Calculated properties

BaAlBO3F2 (P-62c), -1% biaxial strain in the (0001) plane by PBE0@PBE → computed direct gap Eg,dir 9.243 eV; vs observed: unstrained BaAlBO3F2 (P-62c): optical gap 7.52 eV (UV absorption edge)
defect chalcopyrite ZnGa2Se4 (I-4), +3% biaxial strain in the (001) plane by HSE06@PBE → computed VBM–CBM gap 2.04 eV; vs observed: unstrained ZnGa2Se4 (defect chalcopyrite, I-4): band gap 2.2 eV (298 K, approximate)
InTlTeSe (Ima2) by RPBE (remark: doubtful: it includes the strain energy of another functional's geometry) → E_f -0.43 eV atom⁻¹
Na3MnCPO7 (P2_1/m), +1.6% uniaxial strain along [010], other dimensions held by mBJ → computed VBM–CBM gap 4.95 eV
MgSc2PbO6 (P-6m2) by LDA → computed VBM–CBM gap 0.89 eV
AlB3P4 (Pmm2) by rev-vdW-DF2 → volume 17.3 Å^3/atom
MoCrB8 (C2/m) by PW91 → density of states within about 0.2 eV of the Fermi energy 0.108 states/eV per atom
RbO (P6_3/mmc) by WC → ΔE (vs. P-62m phase) 37.15 meV per atom
MoVTe4 (P-6m2), -0.75% biaxial strain in the (0001) plane by GGA-PBEsol → density of states within about 0.2 eV of the Fermi energy 0.256 states/eV per atom, DOS spin polarization near EF -20.92 %, maximum local spin moment 0.983 μ_B
In5GaTe2Se4, free-standing 2D crystal, +1.5% biaxial strain in its plane by GGA-PBEsol → average nearest-neighbor distance ⟨dNN⟩ 2.654 angstrom, out-of-plane distance between the outermost atoms 5.478 angstrom, minimum distance from Ga to its nearest neighbors 2.502 angstrom, first-shell Ga bond distance (max.) 2.609 angstrom
ordered Sn0.5Ge0.5Te (Cm) by GGA-PBEsol → volume 28.5 Å^3/atom
Ga3N2P (P3m1) by GGA-PBE → volume 14.8 Å^3/atom
CdNi2O4 (I4_1/a) by GGA-PBEsol → net magnetization 0.28 μB/atom
InTe (P6_3/mmc) by PBE+D3(BJ) → volume 35.4 Å^3/atom; vs observed: InTe (Fm-3m): volume 29.22 Å³/atom (diffraction)
InAlO3 (R-3c) by MACE-MPA-0 (machine-learned potential) → lowest q = 0 optical phonon frequency ν_opt (minus sign if imaginary) -147.1 cm-1
HfSi3O8 (C2) by WC → computed VBM–CBM gap 5.32 eV
SnSi (F-43m), -3% biaxial strain in the (111) plane by PBE+D3 → volume 26.6 Å^3/atom
Pb2HfSnO6 (Pmm2) by r²SCAN → hole effective mass mh* harmonically averaged over directions 0.655 m_0
TaWMo2Se8 (Pmm2) by GFN1-xTB (tight binding) → volume 19.1 Å^3/atom
PbSnSeTe (R3m) by LDA → volume 28.7 Å^3/atom
Sr3MnSnO6 (R-3c) by PBE+U → volume 15.0 Å^3/atom
TaMoSe2S2, sheet by r2SCAN+rVV10 → density of states within about 0.2 eV of the Fermi energy 0.439 states/eV per atom
Pt2Bi (P4/nmm), -0.5% biaxial strain in the (100) plane by GGA-PBE → density of states within about 0.2 eV of the Fermi energy 0.498 states/eV per atom, E(ε) − E(0) 0.126 meV per atom, mean in-plane stress σ∥ (positive = tensile) -0.234 GPa
NiTa2O6 (P-1) by r²SCAN → computed VBM–CBM gap 2.32 eV
CoNi2Cu2 (R3m), -1.5% biaxial strain in the (0001) plane by r²SCAN → density of states within about 0.2 eV of the Fermi energy 0.776 states/eV per atom, DOS spin polarization near EF -59.17 %, maximum local spin moment 1.895 μ_B
CuGaSTe (Aem2) by GGA-PBEsol → density of states within about 0.4 eV of the Fermi energy 0.109 states/eV per atom, energy per atom referenced to the I212121 atomic arrangement 32.58 meV per atom
In2Ga6Se5S3 (P3m1), -2.25% biaxial strain in the (0001) plane, other dimensions held by r2SCAN+D3(BJ) → E(ε) − E(0) 10.79 meV per atom, mean in-plane stress σ∥ (positive = tensile) -3.153 GPa
Cs2TaNbO6 (P4/mmm) by MACE-MPA-0 (machine-learned potential) → volume 14.4 Å^3/atom
SnMoO4 (Cmmm), +0.5% biaxial strain in the (001) plane by GGA-PBE → computed VBM–CBM gap 0.00 eV
LiPdGa2 (Fm-3m) by GGA-PBE → volume 14.8 Å^3/atom; vs observed: volume 13.87 Å³/atom (diffraction)
BaPbTi2O6 (Pmm2), +3% shear strain between [001] and [010] by PW91 (remark: doubtful) → hole effective mass mh* harmonically averaged over directions 1.051 m_0
Hg2SbBr (R3m), on the lattice of Hg2AsBr by LDA → density of states within about 0.2 eV of the Fermi energy 0.169 states/eV per atom, average vF 5.537 10⁵ m/s